DFT results

DFT (PBEsol) predicts that trigonal Hf<sub>6</sub>CNO (P312) (-4.5% [1-100] uniaxial strain) has a volume of 14.9 Å³ per atom.
PET-OMat-S (machine-learned potential) gives trigonal Be<sub>3</sub>Zn<sub>5</sub>S<sub>8</sub> (P3m1) a volume of 18.1 Å³ per atom.
r2SCAN0 gives RbAgS (P4/nmm) a volume of 25.5 Å³ per atom.
hybrid DFT (HSE06) gives GaAlIn2NAs3 (Pmm2) a volume of 22.0 Å³ per atom.
DFT (PBEsol) gives orthorhombic Ta<sub>4</sub>Nb<sub>4</sub>MnFe (Cmmm) a volume of 16.0 Å³ per atom.
AM05 predicts that tetragonal GaAs (P4<sub>2</sub>/mnm) has a volume of 24.1 Å³ per atom. In experiments on GaAs (F-43m), the volume is 22.59 Å³/atom (diffraction).
SCC-DFTB (tight binding) predicts that hexagonal diamond Si (ε<sub>biax</sub> = -0.75% in the (0001) plane) has a volume of 20.1 Å³ per atom. Experiment gives unstrained Si (Fd-3m) a volume of 20.02 Å³/atom (diffraction).
DFT-LDA predicts that trigonal ordered Ga<sub>0.5</sub>Al<sub>0.5</sub>Sb (P3m1) has a volume of 28.0 Å³ per atom.
rVV10 predicts that hexagonal WHf<sub>3</sub>S<sub>8</sub> (P-6m2) has a volume of 21.5 Å³ per atom.
PET-OMAD-S (machine-learned potential) gives rhombohedral V<sub>2</sub>MoP<sub>3</sub> (R32) a volume of 13.3 Å³ per atom.
rev-vdW-DF2 gives HfZrS4 (P-3m1) (1 + 1 superlattice) a volume of 22.2 Å³ per atom.
DFT (PBEsol) predicts that Ta3Cr5 (P4/mmm) has a volume of 13.6 Å³ per atom.
MACE-MPA-0 (machine-learned potential) predicts that SrAu2Ge2 (I4/mmm) has a volume of 22.8 Å³ per atom. Measurements on it find a volume of 21.05 Å³/atom (diffraction).
DFT (r2SCAN) gives triclinic ordered Ta<sub>0.8</sub>Nb<sub>0.2</sub> (P-1) a volume of 18.1 Å³ per atom.
DFT (r2SCAN) predicts that rhombohedral SrMgBr<sub>2</sub> (R-3m) has a volume of 48.8 Å³ per atom.
r2SCAN+rVV10 predicts that VCoGa2 (P4/mmm) has a volume of 12.5 Å³ per atom.